Computed values

## CdBrI (P3m1)
LAK results
theoretical smallest direct gap: 2.911 eV

## InAl2N2As (P3m1)
PET-OMat-S (machine-learned potential) results
shear modulus (Hill average): 51.02 GPa
Young's modulus (Hill average): 131.6 GPa
elastic constant C11: 162.8 GPa
elastic constant C12: 71.40 GPa
elastic constant C13: 60.97 GPa
elastic constant C33: 234.1 GPa

## MgCo$_2$O$_3$ (P3m1)
PET-OMat-S (machine-learned potential) results
elastic constant C44: 33.72 GPa
Poisson's ratio (Hill average): 0.351
longitudinal speed of sound in a polycrystal: 6.363 km/s
transverse speed of sound in a polycrystal: 3.045 km/s
elastic Debye temperature: 441.8 K

## TiSSe, 2D form
PBE results
remark: without LO-TO splitting
highest zone-center phonon: 356 cm⁻¹

## La2AsO2 (I4/mmm)
SCAN results
remark: doubtful: it includes the strain energy of another functional's geometry
formation energy: -3.0 eV per atom

## ScVInC (P-6m2)
PBEsol results
formation energy: -0.5 eV per atom

## K2NiF4-type Sr$_2$SnO$_4$ (I4/mmm), (100)-plane biaxial strain: -2.4%
HSE06@PBE results
theoretical band gap: 4.9 eV
measured: unstrained Sr2SnO4 (Cmce): optical gap = 4.6 eV (roughly, at an unstated temperature, by optical absorption)

## BiSb$_3$Se$_3$Te$_3$ (R3m), (001)-plane biaxial strain: -2.25%
r²SCAN+D3(BJ) results
lattice constant a: 4.084 Å
lattice constant c: 61.57 Å
density: 6.688 g/cm³
mean distance to the nearest neighbour: 2.937 Å
shortest distance from Bi to its first shell of neighbours: 3.004 Å
longest distance from Bi to its first shell of neighbours: 3.064 Å